{"compound": "elpasolite YNaCs2F6", "space_group": "Fm-3m", "method": "HSE06@PBE", "calculated bandgap energy [eV]": 9.4}
{"compound": "cubic FeVSb", "system": "at 2 GPa", "method": "GW (G0W0@PBE)", "calculated bandgap energy [eV]": 0.5}
{"compound": "c-BN", "system": "at 2 GPa", "method": "HSE06@PBE", "calculated bandgap energy [eV]": 5.9, "measured": "BN (cubic, F-43m) at ambient pressure: band gap 6.4 eV"}
{"compound": "B2 AgMg", "system": "+2.4% biaxial strain in the (110) plane", "method": "optB88-vdW", "calculated bandgap energy [eV]": 0.0, "measured": "unstrained AgMg (Pm-3m): band gap 0 eV (metallic, no gap)"}
{"compound": "RbO3Br", "space_group": "R3m", "method": "HSE06@PBE", "calculated bandgap energy [eV]": 5.3}
{"compound": "TiAl3-type Pt3V", "method": "LDA", "calculated bandgap energy [eV]": 0.0}
{"compound": "GeSi7", "space_group": "P-4m2", "method": "PW91", "calculated bandgap energy [eV]": 0.5}
{"compound": "CdGeN2", "space_group": "R3m", "method": "PBEsol", "calculated bandgap energy [eV]": 0.0}
{"compound": "zinc-blende GaAs", "space_group": "F-43m", "method": "revPBE", "calculated bandgap energy [eV]": 0.8, "measured": "band gap 1.43 eV (sphalerite, at Γ)"}
{"compound": "Al2PAs", "space_group": "P-4m2", "system": "+1% biaxial strain in the (001) plane", "method": "PBE", "calculated bandgap energy [eV]": 1.4}
{"compound": "fluorite-type CoSi2", "system": "at 8 GPa", "method": "r2SCAN", "calculated bandgap energy [eV]": 0.0}
{"compound": "antifluorite K2Se", "space_group": "Fm-3m", "method": "PBE+D3(BJ)", "calculated bandgap energy [eV]": 2.2}
{"compound": "Hf2Pd", "space_group": "I4/mmm", "method": "r2SCAN", "calculated bandgap energy [eV]": 0.0}
{"compound": "Rb2Sb2Al2O7", "space_group": "P-3m1", "system": "on the lattice of K2Sb2Al2O7", "method": "r2SCAN+rVV10", "calculated bandgap energy [eV]": 3.7}
{"compound": "ZrHfN2", "space_group": "P4/nmm", "method": "r2SCAN", "calculated bandgap energy [eV]": 0.0}
{"compound": "BaCO3", "space_group": "R3m", "system": "+4.5% uniaxial strain along [0001]", "method": "PBE", "calculated bandgap energy [eV]": 4.3}
{"compound": "cubic TaKO3", "system": "-1% biaxial strain in the (001) plane", "method": "GW (G0W0@PBE)", "calculated bandgap energy [eV]": 3.4, "measured": "TaKO3 (Pm-3m): band gap 3.5 eV (n-type)"}
{"compound": "marcasite-type FeSe2", "space_group": "Pnnm", "method": "GW (G0W0@PBE)", "calculated bandgap energy [eV]": 0.7, "measured": "band gap 1.0 eV (orthorhombic)"}
{"compound": "GaScN2", "space_group": "R-3m", "system": "-0.5% biaxial strain in the (0001) plane", "method": "PBE", "calculated bandgap energy [eV]": 1.5}
{"compound": "BaLiF3", "space_group": "Pm-3m", "system": "+1% uniaxial strain along [001]", "method": "GW (G0W0@PBE)", "calculated bandgap energy [eV]": 9.8, "measured": "unstrained BaLiF3 (Pm-3m): band gap 9.8 eV"}
{"compound": "Li8PbO6", "space_group": "R-3", "method": "HSE06@PBE", "calculated bandgap energy [eV]": 4.0}
{"compound": "YGaN2", "space_group": "P-4m2", "system": "-2% biaxial strain in the (001) plane", "method": "GW (G0W0@PBEsol)", "calculated bandgap energy [eV]": 1.4}
{"compound": "AlGa2N3", "space_group": "I-4m2", "system": "-1% biaxial strain in the (001) plane", "method": "HSE06", "calculated bandgap energy [eV]": 3.8, "measured": "AlGa2N3 (alloy, P63mc): band gap 4.09 eV (film, photoluminescence peak)"}
{"compound": "rutile HfO2", "space_group": "P42/mnm", "method": "GW (G0W0@PBE)", "calculated bandgap energy [eV]": 5.5, "measured": "HfO2 (monoclinic, P21/c): band gap 5.7 eV"}
{"compound": "tetragonal SiS2", "method": "HSE06@PBE", "calculated bandgap energy [eV]": 4.0}
{"compound": "B1 LiCl", "method": "GW (G0W0@LDA)", "calculated bandgap energy [eV]": 9.1, "measured": "band gap 9.5 eV (rock-salt, approximate)"}
{"compound": "cubic CaKF3", "method": "PBE+D3", "remark": "doubtful", "calculated bandgap energy [eV]": 6.6, "measured": "CaKF3 (Pnma): band gap 10.86 eV"}
{"compound": "B1 RbCl", "method": "HSE06@PBE", "calculated bandgap energy [eV]": 6.3, "measured": "band gap 8.2 eV (rocksalt, 80 K, direct, Γ15(3/2)-Γ1 interband threshold, optical absorption)"}
{"compound": "Zn2STe", "space_group": "P-4m2", "system": "-1.5% biaxial strain in the (001) plane", "method": "HSEsol", "calculated bandgap energy [eV]": 1.8, "measured": "unstrained ZnS0.5Te0.5 (alloy): band gap 2.36 eV"}
{"compound": "rock salt SrS", "system": "+0.75% biaxial strain in the (001) plane", "method": "PBEsol", "calculated bandgap energy [eV]": 2.3, "measured": "unstrained SrS (Fm-3m): band gap 4.1 eV"}
{"compound": "half-Heusler NiMgSb", "method": "LDA", "calculated bandgap energy [eV]": 0.0}
{"compound": "LiNO3", "space_group": "R-3c", "method": "HSE06@PBE", "calculated bandgap energy [eV]": 5.2}